Simulation summary

When the indium aluminum oxide InAlO$_{3}$ [P6$_{3}$/mmc] (temperature: 300) is calculated with Boltzmann equation in PET-MAD, on a structure that the potential relaxed and DFT didn't, the share of the lattice thermal conductivity that is tunnelling between modes at 300 K by the Boltzmann equation in a learned potential is 1.00 %, the share of the heat-carrying phonons' scattering that is by four-phonon collisions at 300 K by the Boltzmann equation in a learned potential is 3.0 %, the free path beyond which half of the heat is carried at 300 K by the Boltzmann equation in a learned potential is 88.2 nm, the lattice thermal conductivity along a at 300 K by the Boltzmann equation in a learned potential is 31.61 W/(m K), the lattice thermal conductivity along b at 300 K by the Boltzmann equation in a learned potential is 31.61 W/(m K) and the lattice thermal conductivity along c at 300 K by the Boltzmann equation in a learned potential is 23.66 W/(m K).

When zinc gallium telluride (ZnGa$_{2}$Te$_{4}$) [I$\bar{4}$] (temperature: 300) is calculated with Boltzmann equation in PET-MAD, on a structure that the potential relaxed and DFT didn't, the share of the lattice thermal conductivity that is tunnelling between modes at 300 K by the Boltzmann equation in a learned potential is 1.00 %, the share of the heat-carrying phonons' scattering that is by four-phonon collisions at 300 K by the Boltzmann equation in a learned potential is 7.0 %, the free path beyond which half of the heat is carried at 300 K by the Boltzmann equation in a learned potential is 101.5 nm, the lattice thermal conductivity along a at 300 K by the Boltzmann equation in a learned potential is 5.79 W/(m K), the lattice thermal conductivity along b at 300 K by the Boltzmann equation in a learned potential is 5.79 W/(m K) and the lattice thermal conductivity along c at 300 K by the Boltzmann equation in a learned potential is 6.80 W/(m K).

When Mg3Ga2Se6 [C2] (temperature: 300) is calculated with Boltzmann equation in PET-MAD, on a structure that the potential relaxed and DFT didn't, the share of the lattice thermal conductivity that is tunnelling between modes at 300 K by the Boltzmann equation in a learned potential is 1.16 %, the share of the heat-carrying phonons' scattering that is by four-phonon collisions at 300 K by the Boltzmann equation in a learned potential is 7.1 %, the free path beyond which half of the heat is carried at 300 K by the Boltzmann equation in a learned potential is 92.7 nm, the lattice thermal conductivity along a at 300 K by the Boltzmann equation in a learned potential is 6.38 W/(m K), the lattice thermal conductivity along b at 300 K by the Boltzmann equation in a learned potential is 6.99 W/(m K) and the lattice thermal conductivity along c at 300 K by the Boltzmann equation in a learned potential is 7.63 W/(m K).

When MgAl2O4 [Fd-3m] (temperature: 300) is calculated with Boltzmann equation in PET-MAD, on a structure that the potential relaxed and DFT didn't, the share of the lattice thermal conductivity that is tunnelling between modes at 300 K by the Boltzmann equation in a learned potential is 3.38 %, the share of the heat-carrying phonons' scattering that is by four-phonon collisions at 300 K by the Boltzmann equation in a learned potential is 2.2 %, the free path beyond which half of the heat is carried at 300 K by the Boltzmann equation in a learned potential is 69.8 nm, the lattice thermal conductivity along a at 300 K by the Boltzmann equation in a learned potential is 33.72 W/(m K), the lattice thermal conductivity along b at 300 K by the Boltzmann equation in a learned potential is 33.72 W/(m K) and the lattice thermal conductivity along c at 300 K by the Boltzmann equation in a learned potential is 33.72 W/(m K). In experiments on it, the thermal conductivity is 15.1 W/(m K) (spinel, ceramic) and the thermal conductivity is 14.6 W/(m K) (spinel, 298 K).

When LiAlC$_{2}$O$_{6}$ [R$\bar{3}$] (temperature: 300, grain: 20) is calculated with Boltzmann equation in PET-OMat, on a structure that the potential relaxed and DFT didn't, the share of the lattice thermal conductivity that is tunnelling between modes at 300 K by the Boltzmann equation in a learned potential is 7.20 %, the share of the heat-carrying phonons' scattering that is by four-phonon collisions at 300 K by the Boltzmann equation in a learned potential is 20.1 %, the free path beyond which half of the heat is carried at 300 K by the Boltzmann equation in a learned potential is 14.1 nm, the lattice thermal conductivity along a at 300 K by the Boltzmann equation in a learned potential is 7.89 W/(m K), the lattice thermal conductivity along b at 300 K by the Boltzmann equation in a learned potential is 7.89 W/(m K) and the lattice thermal conductivity along c at 300 K by the Boltzmann equation in a learned potential is 2.90 W/(m K).

We ran Boltzmann equation in PET-MAD, on a structure that the potential relaxed and DFT didn't on CuInSe2 [P-4m2] (temperature: 300) and found that its share of the lattice thermal conductivity that is tunnelling between modes at 300 K by the Boltzmann equation in a learned potential is 1.19 %, its share of the heat-carrying phonons' scattering that is by four-phonon collisions at 300 K by the Boltzmann equation in a learned potential is 21.7 %, its free path beyond which half of the heat is carried at 300 K by the Boltzmann equation in a learned potential is 167.9 nm, its lattice thermal conductivity along a at 300 K by the Boltzmann equation in a learned potential is 7.50 W/(m K), its lattice thermal conductivity along b at 300 K by the Boltzmann equation in a learned potential is 7.50 W/(m K) and its lattice thermal conductivity along c at 300 K by the Boltzmann equation in a learned potential is 6.24 W/(m K). When CuInSe2 (I-42d) is measured, the thermal conductivity is 4.6 W/(m K) (300 K). When CuInSe2 (chalcopyrite, I-42d) is measured, the thermal conductivity is 3.7 W/(m K) (300 K).

When Ag$_{2}$CdSiTe$_{4}$ [I$\bar{4}$2m] (temperature: 300) is calculated with Boltzmann equation in PET-MAD, on a structure that the potential relaxed and DFT didn't, the share of the lattice thermal conductivity that is tunnelling between modes at 300 K by the Boltzmann equation in a learned potential is 6.15 %, the share of the heat-carrying phonons' scattering that is by four-phonon collisions at 300 K by the Boltzmann equation in a learned potential is 20.5 %, the free path beyond which half of the heat is carried at 300 K by the Boltzmann equation in a learned potential is 70.4 nm, the lattice thermal conductivity along a at 300 K by the Boltzmann equation in a learned potential is 1.37 W/(m K), the lattice thermal conductivity along b at 300 K by the Boltzmann equation in a learned potential is 1.37 W/(m K) and the lattice thermal conductivity along c at 300 K by the Boltzmann equation in a learned potential is 1.33 W/(m K).

We ran Boltzmann equation in PET-MAD, on a structure that the potential relaxed and DFT didn't on strontium dioxide (SrO$_{2}$) [C2/c] (temperature: 300) and found that its share of the lattice thermal conductivity that is tunnelling between modes at 300 K by the Boltzmann equation in a learned potential is 3.24 %, its share of the heat-carrying phonons' scattering that is by four-phonon collisions at 300 K by the Boltzmann equation in a learned potential is 15.8 %, its free path beyond which half of the heat is carried at 300 K by the Boltzmann equation in a learned potential is 16.4 nm, its lattice thermal conductivity along a at 300 K by the Boltzmann equation in a learned potential is 6.30 W/(m K), its lattice thermal conductivity along b at 300 K by the Boltzmann equation in a learned potential is 7.01 W/(m K) and its lattice thermal conductivity along c at 300 K by the Boltzmann equation in a learned potential is 6.62 W/(m K).

We ran Boltzmann equation in PET-MAD, on a structure that the potential relaxed and DFT didn't on silver gallium diselenide (AgGaSe$_{2}$) [I$\bar{4}$2d] (temperature: 300) and found that its share of the lattice thermal conductivity that is tunnelling between modes at 300 K by the Boltzmann equation in a learned potential is 13.12 %, its share of the heat-carrying phonons' scattering that is by four-phonon collisions at 300 K by the Boltzmann equation in a learned potential is 28.9 %, its free path beyond which half of the heat is carried at 300 K by the Boltzmann equation in a learned potential is 10.5 nm, its lattice thermal conductivity along a at 300 K by the Boltzmann equation in a learned potential is 0.97 W/(m K), its lattice thermal conductivity along b at 300 K by the Boltzmann equation in a learned potential is 0.97 W/(m K) and its lattice thermal conductivity along c at 300 K by the Boltzmann equation in a learned potential is 0.79 W/(m K). As measured, it has a thermal conductivity of 1.1 W/(m K) (single crystal, in the basal plane) and a thermal conductivity of 1 W/(m K) (single crystal, along c).

When wurtzite-stannite copper zinc tin sulfide (temperature: 300) is calculated with Boltzmann equation in PET-MAD, on a structure that the potential relaxed and DFT didn't, the share of the lattice thermal conductivity that is tunnelling between modes at 300 K by the Boltzmann equation in a learned potential is 2.00 %, the share of the heat-carrying phonons' scattering that is by four-phonon collisions at 300 K by the Boltzmann equation in a learned potential is 17.0 %, the free path beyond which half of the heat is carried at 300 K by the Boltzmann equation in a learned potential is 132.0 nm, the lattice thermal conductivity along a at 300 K by the Boltzmann equation in a learned potential is 7.34 W/(m K), the lattice thermal conductivity along b at 300 K by the Boltzmann equation in a learned potential is 7.31 W/(m K) and the lattice thermal conductivity along c at 300 K by the Boltzmann equation in a learned potential is 7.38 W/(m K). As measured, Cu2ZnSnS4 (I-4) has a thermal conductivity of 5.1 W/(m K) (single crystal, 295 K, 3-omega method) and a thermal conductivity of 4.72 W/(m K) (300 K).

We ran Boltzmann equation in PET-MAD, on a structure that the potential relaxed and DFT didn't on the barium strontium chloride BaSrCl$_{4}$ [I4$_{1}$/amd] (temperature: 300) and found that its share of the lattice thermal conductivity that is tunnelling between modes at 300 K by the Boltzmann equation in a learned potential is 18.00 %, its share of the heat-carrying phonons' scattering that is by four-phonon collisions at 300 K by the Boltzmann equation in a learned potential is 11.0 %, its free path beyond which half of the heat is carried at 300 K by the Boltzmann equation in a learned potential is 13.6 nm, its lattice thermal conductivity along a at 300 K by the Boltzmann equation in a learned potential is 1.79 W/(m K), its lattice thermal conductivity along b at 300 K by the Boltzmann equation in a learned potential is 1.79 W/(m K) and its lattice thermal conductivity along c at 300 K by the Boltzmann equation in a learned potential is 1.65 W/(m K).

We ran Boltzmann equation in PET-MAD, on a structure that the potential relaxed and DFT didn't on the calcium scandium telluride CaSc$_{2}$Te$_{4}$ [C2/m] (temperature: 300) and found that its share of the lattice thermal conductivity that is tunnelling between modes at 300 K by the Boltzmann equation in a learned potential is 3.83 %, its share of the heat-carrying phonons' scattering that is by four-phonon collisions at 300 K by the Boltzmann equation in a learned potential is 7.0 %, its free path beyond which half of the heat is carried at 300 K by the Boltzmann equation in a learned potential is 31.1 nm, its lattice thermal conductivity along a at 300 K by the Boltzmann equation in a learned potential is 1.80 W/(m K), its lattice thermal conductivity along b at 300 K by the Boltzmann equation in a learned potential is 4.18 W/(m K) and its lattice thermal conductivity along c at 300 K by the Boltzmann equation in a learned potential is 3.05 W/(m K).